Simulation summary

- GaAlO3 (R3m, no. 160), (0001)-plane biaxial strain: +0.5%: PBE+D3(BJ) computed electronic band gap 1.97 eV; vs observed: GaAlO3 (alloy, R-3c): band gap = 6.45 eV (film, XPS energy-loss onset)
- TiSiC2 (P-4m2, no. 115), (110)-plane biaxial strain: -2%: HSE06 computed direct band gap 0.992 eV
- PdAuSnSb (P3m1, no. 156): PBEsol a 4.216 angstrom, lattice parameter c 5.537 angstrom, density 10.60 g/cc, average nearest-neighbour interatomic distance 2.752 angstrom
- hexagonal niobium diboride, uniaxial strain ∥ [0001]: +0.5%: r2SCAN atomic volume 9.3 A^3/atom
- CsCl-type ZrRu, (001)-plane biaxial strain: -3%: PBEsol density 9.819 g/cc, average nearest-neighbour interatomic distance 2.766 angstrom, minimum first-shell distance around Zr 2.766 angstrom, distance from zirconium to the furthest atom in its first coordination sphere 2.766 angstrom, lattice strain perpendicular to the (001) planes 2.393 %
- TaSiC2 (P-4m2, no. 115): revPBE average DOS within approximately ±0.2 eV of the Fermi level 0.240 states/eV per atom
- B1 lead(II) sulfide, (111)-plane biaxial strain: +1.5%: PBEsol lowest optical-branch frequency at the BZ center (negative for an imaginary mode) 55.02 cm⁻¹
- wurtzite zinc oxide, uniaxial strain ∥ [0001]: -2%: GW (G₀W₀@PBE) computed electronic band gap 1.90 eV; vs observed: unstrained ZnO (wurtzite, P63mc): band gap = 3.37 eV